DFT results

Compound; Space group; Case; Functional; Remark; Result; measured
HfZrTi2O8; Pm; Sb substituting for Ti (site 2 of 2), 1 in 4; PW91; -; "total magnetic moment per cell 0.999 μB; maximum spin magnetic moment on a single atom 0.229 μB"; -
monoclinic Ge2N4Sn; #6; -; DFT (PBEsol); -; formation energy per atom -0.01 eV/atom; -
orthorhombic NbO8Ti2V; #35; -; SevenNet-l3i5 (machine-learned potential); -; bulk modulus B 196 GPa; -
monoclinic InN5Sc4; #12; (100) face, film thickness 9.2 Å; MACE-MPA-0+D3(BJ) (machine-learned potential); -; surface energy 3.42 J m-2; -
alpha-GaHO2; -; (010) face, film thickness 4.5 Å; DFT (PBEsol); -; valence band maximum below the vacuum level 8.43 eV; -
delta-NW; -; -; DFT (PBEsol); -; V/N 10.1 A^3/atom; volume = 10.23 Å³/atom (diffraction)
monoclinic AlAs2Ga; #8; (010) face, film thickness 4.0 Å; DFT (r2SCAN); -; calculated energy band gap 2.21 eV; -
Zr2Ga; I4/mcm; (100) surface, 9.9 Å film; DFT (PBEsol); -; calculated energy band gap 0.00 eV; bulk Zr2Ga (C16, I4/mcm): band gap = 0 eV (a metal, no gap)
monoclinic Cu3Ni2; #12; (100) face, film thickness 3.6 Å; r²SCAN+rVV10; -; density of states within about 0.2 eV of the Fermi energy 1.034 states/eV per atom; -
tetragonal Ge2Pd2Sr; #139; -; DFT (PBEsol); -; V/N 19.4 A^3/atom; -
monoclinic BiSb3SeTe5; #8; sulfur substitutional on selenium, 1-in-4 replacement; revPBE+D3(BJ); -; substitutional energy -0.18 eV; -
orthorhombic MgO3Zn2; #36; nickel substitutional on zinc (site 2 of 2), 1-in-8 replacement; r²SCAN+rVV10; doubtful: it includes the strain energy of another functional's geometry; substitutional energy 1.72 eV; -
cubic CsPbCl3; Pm-3m; -; DFT (PBE); -; V/N 37.8 A^3/atom; volume = 35.22 Å³/atom (diffraction)
monoclinic AlGaSb2; #8; (010) face, film thickness 5.6 Å; DFT (r2SCAN); -; work function Φ 4.47 eV; -
Ir2Pd2GeSi; P3m1; -; DFT (PBE); -; V/N 15.2 A^3/atom; -
CdI2-type H2O2Zn; -; 2D slab, number of layers: 2; PBEsol+D3(BJ)+U; -; CBM depth below vacuum 1.34 eV; -
PbSi2C3; P63mc; B substituting for C (next to 1 Si), 1 in 18; r²SCAN+rVV10; doubtful; "total magnetic moment per cell 0.246 μB; maximum spin magnetic moment on a single atom 0.036 μB"; -
cubic Cu; #225; gold on a lattice site, 1-in-27 replacement; DFT (PBEsol); -; "lattice parameter along the a axis 3.591 Å; avg. dopant–NN distance (12 neighbors) 2.585 Å; change in average atomic volume 2.132 %"; -
cubic S2Sn; #227; (001) face, film thickness 10.4 Å; DFT (PBEsol); -; valence band maximum below the vacuum level 5.98 eV; S2Sn (2H polytype, hexagonal layered, P-3m1): ionisation energy = 6.44 eV (single crystal, (001) face, 300 K, XPS valence band and secondary electron cut-off)
Cd5Se4Te; I-4m2; -; PBE0; -; "calculated maximum gap around the Fermi energy 1.819 eV; calculated E_LUMO − E_HOMO 1.819 eV"; CdSe0.8Te0.2 (alloy, P63mc): band gap = 1.56 eV (film, optical absorption)
rhombohedral KO3RbSn2; #166; -; DFT (LDA); -; "directional harmonic mean hole mass ⟨1/mh*⟩⁻¹ 0.157 m_0; polycrystalline shear modulus in the Voigt-Reuss-Hill approximation 24.87 GPa; Hill-averaged Young's modulus 59.95 GPa; C11 89.27 GPa; C12 26.25 GPa; C13 7.21 GPa"; -
trigonal Pd2Si; #157; neutral missing silicon atom (site 1 of 2), 27-atom simulation cell; DFT (LDA); -; density of states within about 0.4 eV of the Fermi energy 0.339 states/eV per atom; -
orthorhombic HfO8Sn3; #21; nitrogen substitutional on oxygen (site 3 of 3), x_N = 4.17%; DFT (LDA); -; calculated E_LUMO − E_HOMO 0.747 eV; -
monoclinic GeSi5Ta3; #5; neutral missing tantalum atom (10-fold site), 27-atom simulation cell; r²SCAN+rVV10; -; density of states within about 0.4 eV of the Fermi energy 0.283 states/eV per atom; -
monoclinic BiS3Sb; #8; -; rev-vdW-DF2; -; conduction-band effective mass 0.22 m_0; -
Cu2HgI4; P-42m; -; DFT (PBE); -; V/N 35.0 A^3/atom; volume = 32.40 Å³/atom (diffraction)
rhombohedral AlN4ScY2; #166; (11-20) face, film thickness 4.9 Å; DFT (PBE); -; valence band maximum below the vacuum level 3.18 eV; -
orthorhombic S3SeW2; #31; 2D slab, 1-layer-thick film; HSE03; -; calculated min. direct gap 2.237 eV; -
rhombohedral Cr2GeSiTe6; #146; 2D slab, 1-layer-thick film; r²SCAN+rVV10; -; net spin moment 0.60 μB per atom; -
GaAlNAs; P3m1; (11-20) surface, 5.3 Å film; DFT (PBEsol); -; "mean nearest-neighbour distance 2.003 Å; film thickness (nucleus to nucleus) 4.538 Å; shortest interatomic contact 1.810 Å"; -
cubic B6Y; #221; neutral missing boron atom, 28-atom supercell, Y-rich conditions; DFT (PBEsol); -; formation energy E_f 2.40 eV; -
trigonal Ca2ClN; #164; sulfur substitutional on nitrogen, 1-in-9 replacement; DFT (LDA); doubtful; "total magnetic moment per cell 0.015 μB; maximum spin magnetic moment on a single atom 0.001 μB"; -